Simulation summary

r2SCAN predicts that Ag2ZnSiTe4 (space group I-4, #82) has a calculated least direct gap of 1.08 eV. r2SCAN+U gives CaNiVO(PO4)2 (space group Pnma) a formation energy of -2.60 eV/atom. r2SCAN predicts that Zr2TcSi2(201) (space group P4/mbm, #127) has a work function of 4.27 eV. In experiments on PbO (Pbcm), the volume is 19.30 Å³/atom (diffraction). vdW-DF-cx predicts that massicot (PbO) has a volume of 19.0 Å³/atom. r2SCAN gives a neutral Si vacancy (V_Si) in Hf3SiO8 (space group P-43m, #215) a change of the net moment by a vacancy of 0.00 μB. When TiN (Fm-3m) is measured, the density is 5.39 g/cm³ (B1, 298 K, composition about TiN0.97). MS2 predicts that rock-salt TiN (space group Fm-3m) has a density of 5.45 g/cm³ and a states at Fermi level of 0.40 per eV per atom. r2SCAN predicts that BaAu3In3 (space group Pmmn) has a formation energy of -0.58 eV/atom. r2SCAN predicts that Ca3Tl2Ge3 (space group Pnma, #62) has a formation energy of -0.45 eV/atom. r2SCAN gives LuMg2Ir (space group Cmcm) a shear modulus of 35 GPa and a Young's modulus of 92 GPa. r2SCAN gives CeRh3 (space group Pm-3m, #221) a net magnetic moment of 0.00 μB/atom. r2SCAN+rVV10 gives ZnMnTe2 (space group R3m) a formation energy of -0.53 eV/atom. PBEsol predicts that BaCu6As2 (space group P4/mmm, #123) has a calculated band gap of 0.00 eV. r2SCAN gives BaLaCuO2(BO3) (space group P4bm, #100) a density of 6.12 g/cm³, an energy above competing phases of -16 meV/atom and a cohesive energy of 6.09 eV/atom. r2SCAN+rVV10 gives SrHfAs2 (space group R-3m, #166) a net magnetic moment of 0.00 μB/atom. HSE06 predicts that Pb8Ti7SiO24 (space group Pm-3m, #221) has a net magnetic moment of 0.00 μB/atom. r2SCAN predicts that Mn2Fe (space group I4/mmm, #139) has a shear modulus of 40 GPa and a Young's modulus of 106 GPa. RPBE gives Er2Rh3Ge(01-12) (space group R-3m, #166) an adsorption energy of O by RPBE of -1.32 eV, an adsorption energy of N by RPBE of -0.56 eV and an adsorption energy of N less that of O by RPBE of 0.763 eV. r2SCAN predicts that hexagonal perovskite Ba5Nb4O15 has a density of 6.24 g/cm³, an energy above competing phases of -42 meV/atom and a cohesive energy of 6.48 eV/atom. r2SCAN+U+rVV10 gives Ca2NiWO6(010) (space group P21/c, #14) (remark: about 1.5 eV less on a face of like energy) a semilocal electron affinity of 3.46 eV and a semilocal ionisation energy of 6.83 eV. r2SCAN gives MgAu2In2(011) (space group Pmmn, #59) a surface energy of 0.77 J/m2. r2SCAN predicts that the (102) surface of CaZr2N3 (space group Pnma) has a surface energy of 1.30 J/m2. r2SCAN predicts that ZnMoO4(01-1) (space group P-1, #2) has an ionization energy of 7.51 eV. HSE06 predicts that Zn2In2O5 (space group R3m, #160) has a calculated least direct gap of 2.46 eV. r2SCAN predicts that Fe2Rh5Si (space group Pbam) has a net magnetic moment of 1.23 μB/atom.